Simulation summary

With DFT (PBE), we obtain for ScAgTi2O6 (I-42m) (remark: doubtful: it includes the strain energy of another functional's geometry) an energy of formation of -2.52 eV per atom.
With DFT (PBE), we obtain for GaAl3B2N6 (P3m1) (remark: doubtful: it includes the strain energy of another functional's geometry) an energy of formation of -0.90 eV per atom.
With r2SCAN meta-GGA, we obtain for Pb2Sn2SeTe3 (P4/mmm) (remark: doubtful: it includes the strain energy of another functional's geometry) an energy of formation of -0.40 eV per atom.
Calculations on Y3MnAu5 (R-3) with DFT (PBE) yield an energy of formation of -0.72 eV per atom.
With MACE-MPA-0 (machine-learned potential), we obtain for Th2Zn17-type Th2Co17 an energy of formation of -0.10 eV per atom.
Calculations on BaFeSTe (Pmm2) with DFT (PBE) (remark: doubtful: it includes the strain energy of another functional's geometry) yield an energy of formation of -0.84 eV per atom.
Calculations on BaHfIr6Si4 (P6/mmm) with DFT-LDA (remark: doubtful: it includes the strain energy of another functional's geometry) yield an energy of formation of -0.64 eV per atom.
Calculations on SnHg3Se2Te2 (C2/m) with DFT (PBEsol) yield an energy of formation of -0.17 eV per atom.
Calculations on ordered Pb3ZnS1.5Se2.5 (Pm) with PET-OMAD-S (machine-learned potential) yield an energy of formation of -0.52 eV per atom.
Calculations on Sr2CrHfO6 (Fm-3m) with r2SCAN+rVV10 (remark: doubtful: it includes the strain energy of another functional's geometry) yield an energy of formation of -3.26 eV per atom.
With r2SCAN+rVV10, we obtain for CdMnTe2 (P3m1) (remark: not the ground state; doubtful: it includes the strain energy of another functional's geometry) an energy of formation of -0.51 eV per atom.
Calculations on KLiS2 (P63/mmc) with DFT (PBEsol) yield an energy of formation of -0.79 eV per atom.
Calculations on Ge4C (Imma) with PW91 (remark: doubtful: it includes the strain energy of another functional's geometry) yield an energy of formation of 0.64 eV per atom.
With PET-OMAD-S (machine-learned potential), we obtain for InGaN2 (Cm) an energy of formation of -0.26 eV per atom.
Calculations on TaWMoP3 (P-6m2) with PET-OMAD-S (machine-learned potential) yield an energy of formation of -0.75 eV per atom.
Calculations on beta-NaS (P6_3/mmc) with PET-OMAD-S (machine-learned potential) yield an energy of formation of -0.85 eV per atom. As measured, NaS (P63/mmc) has a formation enthalpy of -398 kJ/mol for Na2S2 (powder, 298.15 K, experimental value quoted from the National Bureau of Standards tables).